First-principles data

- Ta3Mo(010) (Immm, #71), 4.6 Å thin film: HSE06 hybrid DFT work function 4.7 eV
- TaMo2Si6 (C222), neutral Ta vacancy, 36-atom cell: r2SCAN meta-GGA density of states within about 0.4 eV of the Fermi level 0.299 states/eV per atom
- La2Cu4AsP2 (C2221, #20): HSE06 hybrid DFT (remark: doubtful: it includes the strain energy of another functional's geometry) energy of mixing from La2Cu4P3 and La2Cu4As3 in the I-4m2 structure -9.346 meV/atom
- Pd2AgSn4 (C2/m, #12): DFT (PBEsol) lattice constant a 7.529 Å, lattice constant b 4.357 Å, lattice constant c 9.556 Å, density 8.736 g/cm³, mean distance to the nearest neighbour 2.729 Å, mean distance from Ag to its 8 nearest neighbours 2.865 Å
- NiWO4(010) (P2/c, #13), 11.2 Å thin film: DFT (PBEsol) (remark: not the ground state) magnetic moment 0.3 μB per atom
- In6Se5S (P3m1, #156), In-site Zn (site 2 of 6), 1 out of 18: r2SCAN+D3(BJ)-ATM (remark: doubtful) net spin moment of the cell 0.125 μB, largest spin moment on one atom 0.013 μB
- Fe4Ir(110) (I4/m, #87), 13.7 Å thin film: TM work function 4.1 eV
- ordered Zr3In0.75Ga0.25 (P4/mmm, #123), neutral vacancy on the Zr sublattice (site 2 of 5), 32-site supercell: DFT (PBEsol) density of states within about 0.4 eV of the Fermi level 0.939 states/eV per atom
- Pd2Se3 (Cmcm, #63), sheet, 2-layer stack: rVV10 ionization energy 4.9 eV
- PtAl4Ga (P4/mmm): HISS density of states within about 0.4 eV of the Fermi level 0.224 states/eV per atom
- Ge6C (C2/m), As substituting for Ge (site 5 of 6), 1 in 24: r2SCAN meta-GGA density of states within about 0.4 eV of the Fermi level 0.095 states/eV per atom
- WMo2Se4Te2 (Cm, #8), sheet, 2-layer stack: N12-SX (remark: doubtful) ionization energy 5.6 eV
- SrCuO2 (Cmcm), Br substituting for O (3-fold site), 1 in 16: HSE06 hybrid DFT density of states within about 0.4 eV of the Fermi level 0.122 states/eV per atom
- RhPd4Ni4, (100) film, about 8 Å thick (on the ordered crystal's own axes): DFT (PBEsol) work function 4.8 eV
- Ir2Rh3 (P21/m), (010) surface, 5.7 Å film: PET-OMAD-S (machine-learned potential) surface energy 2.8 J/m²
- LiHAlPO5 (P-1), neutral Al vacancy (site 1 of 2), 36-atom cell, from the pure elements: DFT (PBEsol) formation energy 13.0 eV
- orthorhombic AgInSe2(010), 12.8 Å thin film: HSE06 hybrid DFT surface energy 0.3 J/m²
- Sb4Se3 (R-3m, #166), neutral interstitial Sb, Sb-rich environment, 28 atoms per supercell: rev-vdW-DF2 formation energy 2.4 eV
- Sr6MgAg(100) (I4/mmm, #139), 11.4 Å thin film: DFT (PBEsol) surface energy 0.4 J/m²
- Bi2Si3O9 (P63/m, #176): r2SCAN meta-GGA lattice constant a 6.836 Å, lattice constant c 9.519 Å
- IrBiO4 (P-1, #2), neutral Ir-on-Bi antisite, 36-atom supercell, elemental reference states: HSE06 hybrid DFT (remark: doubtful: it includes the strain energy of another functional's geometry) formation energy 2.9 eV
- LaMnAl11 (P-1, #2), Al-site Zn (next to 10 Al), 1 out of 22: r2SCAN+rVV10 substitution energy -0.1 eV
- Ni2AuSn4 (R-3m), (10-11) surface, 3.6 Å film: HSE06 hybrid DFT (remark: doubtful: it includes the strain energy of another functional's geometry) surface energy 0.8 J/m²
- Cs2LiCrBr6 (P-3m1), (11-20) surface, 11.2 Å film: r2SCAN meta-GGA surface energy 0.2 J/m²
- PtSnS(100) (Pca21, #29), 15.3 Å thin film: HSE06 hybrid DFT surface energy 1.1 J/m²
- BeCdSe2(110) (I-42d, #122), 8.0 Å thin film: DFT (PBEsol) electron affinity 3.7 eV
- Pt2Zn4AlSi(11-20) (P-6m2, #187), 10.4 Å thin film: HSE06 hybrid DFT work function 4.7 eV
- SrPdBi2O6 (R3, #146), Bi-site Si (site 2 of 2), 1 out of 8: r2SCAN meta-GGA net spin moment of the cell 1 μB, largest spin moment on one atom 0.194 μB
- Sn3Ge4 (Cm, #8), neutral vacancy on the Ge sublattice (site 3 of 8), 42-site supercell: r2SCAN meta-GGA mean outward shift of the defect site's first shell of neighbours -0.381 Å, largest shift of a host atom 0.696 Å
- Ca2Pd6Ga (C2/m): HSE06 hybrid DFT (remark: doubtful: it includes the strain energy of another functional's geometry) formation energy -0.8 eV per atom
- CuC3NH4I (P-1, #2): HSE06+D3 volume 13 Å³ per atom; vs expt.: volume = 13.11 Å³/atom (293 K, diffraction)
- RaCd2P2 (I4/mmm, #139), neutral vacancy on the P sublattice, 25-site supercell: LC-ωPBE (remark: doubtful) net spin moment of the cell 0.250 μB, largest spin moment on one atom 0.011 μB